r2SCAN meta-GGA gives a (11-20)-oriented surface of hexagonal KHBr2 (space group P63/mmc, no. 194) (12.8 Å slab) an ionization potential (IP) of 6.59 eV. HSE06 hybrid DFT gives a (010)-oriented surface of orthorhombic Ag2SnSSe2 (space group Cmc21, no. 36) (10.9 Å slab) an ionization potential (IP) of 6.04 eV. DFT (PBEsol) predicts that the (11-20) surface of hexagonal La2O2S (space group P-3m1) (6.0 Å film) has an ionization potential (IP) of 4.03 eV. HSE06 hybrid DFT gives the (100) surface of TlNiO3 (space group Pnma) (5.3 Å film) an ionization potential (IP) of 7.00 eV. HSE06 hybrid DFT predicts that a (100)-oriented surface of orthorhombic Sr2HgAsSb (space group Cmc21, no. 36) (9.2 Å slab) has an ionization potential (IP) of 4.58 eV. SCAN+rVV10 gives a (010)-oriented surface of monoclinic SrSbO2Cl (space group P21/m, no. 11) (4.2 Å slab) an ionization potential (IP) of 6.21 eV. HSE06 hybrid DFT predicts that a neutral Ga-on-Te antisite in a sheet of HgGaTeI (36-atom cell) (remark: doubtful) has an ionization potential (IP) of 5.08 eV. optB88-vdW gives the (010) surface of InGaAl3P5 (space group Imm2) (7.8 Å film) an ionization potential (IP) of 5.61 eV. r2SCAN meta-GGA predicts that the (100) surface of Na3Tl2Br5 (space group C2/m) (18.9 Å film) has an ionization potential (IP) of 6.33 eV. r2SCAN meta-GGA predicts that a (11-20)-oriented surface of rhombohedral TlAsF6 (space group R-3, no. 148) (11.3 Å slab) has an ionization potential (IP) of 9.06 eV. Experimentally, CsK2Sb (Fm-3m) has an ionisation energy of 1.9 eV (film, photoemission threshold). LAK predicts that a (110)-oriented surface of bialkali antimonide CsK2Sb (12.1 Å slab) has an ionization potential (IP) of 2.71 eV. r2SCAN meta-GGA gives the (11-20) surface of KAcSeTe (space group R3m) (9.3 Å film) an ionization potential (IP) of 4.53 eV. SOGGA predicts that the (11-20) surface of TlNiGaF6 (space group P312) (10.4 Å film) has an ionization potential (IP) of 6.09 eV. HSEsol predicts that a (100)-oriented surface of tetragonal Rb2CaCl2I2 (space group I4/mmm, no. 139) (13.3 Å slab) has an ionization potential (IP) of 6.13 eV. DFT-LDA predicts that a (100)-oriented surface of tetragonal ordered Zr0.5Ti0.5O2 (space group P-421m, no. 113) (7.1 Å slab) has an ionization potential (IP) of 7.80 eV. r²SCAN+D4 gives a (110)-oriented surface of orthorhombic SrCO3 (space group Ama2, no. 40) (10.7 Å slab) an ionization potential (IP) of 5.92 eV. HISS predicts that a nanosheet of CeH2P2O6 has an ionization potential (IP) of 8.49 eV. PBEsol+D3(BJ) gives a (110)-oriented surface of tetragonal CdGeN2 (space group I-42d, no. 122) (3.5 Å slab) an ionization potential (IP) of 5.40 eV. MGGAC gives a (111)-oriented surface of cubic Cs2UBr6 (space group Fm-3m, no. 225) (6.4 Å slab) an ionization potential (IP) of 6.05 eV. r2SCAN meta-GGA gives a (10-10)-oriented surface of trigonal AlSnO3 (space group P-31m, no. 162) (8.6 Å slab) an ionization potential (IP) of 7.35 eV. DFT-LDA predicts that a nanosheet of monoclinic TaMoReSe6 (space group Cm, no. 8) (3-layer) (remark: doubtful) has an ionization potential (IP) of 5.15 eV. HSE06 hybrid DFT predicts that a (10-10)-oriented film of CsBr (thickness ~13 Å, Rb replacing the outermost Cs atoms) has an ionization potential (IP) of 5.87 eV. HSE06 hybrid DFT predicts that Sb_Se in a sheet of CrSeBr (1 out of 12) (remark: doubtful) has an ionization potential (IP) of 6.25 eV. DFT (PBEsol) predicts that a (010)-oriented surface of orthorhombic YTaN2O (space group Pmc21, no. 26) (10.9 Å slab) has an ionization potential (IP) of 5.02 eV. DFT (PBEsol) predicts that a (001)-oriented surface of orthorhombic KZrF5 (space group Immm, no. 71) (4.6 Å slab) has an ionization potential (IP) of 9.04 eV. DFT (PBEsol) gives a (100)-oriented surface of tetragonal NbAsO5 (space group P4/n, no. 85) (13.2 Å slab) an ionization potential (IP) of 7.92 eV. DFT (PBEsol) gives a (111)-oriented surface of cubic Mg6Si2N (space group Fm-3m, no. 225) (9.8 Å slab) an ionization potential (IP) of 3.98 eV. r2SCAN meta-GGA predicts that the (10-10) surface of Cd2ZnSe3 (space group P31m) (18.8 Å film) has an ionization potential (IP) of 5.96 eV. Experimentally, In2O3 (Ia-3) has an ionisation energy of 8.15 eV. HLE17 predicts that the (0001) surface of corundum-type In2O3 (space group R-3c) (9.7 Å film) has an ionization potential (IP) of 7.75 eV. DFT-LDA gives a (111)-oriented surface of cubic Sc2CrH6 (space group Fm-3m, no. 225) (11.2 Å slab) an ionization potential (IP) of 3.40 eV. HISS predicts that a sheet of GeSbTe3 (space group R-3) (1 layer) has an ionization potential (IP) of 5.38 eV. DFT (PBEsol) predicts that a nanosheet of TiSn4S5Se5 (remark: doubtful: it relaxed to a cell whose proportions differ from the given one's by over 8%) has an ionization potential (IP) of 5.81 eV.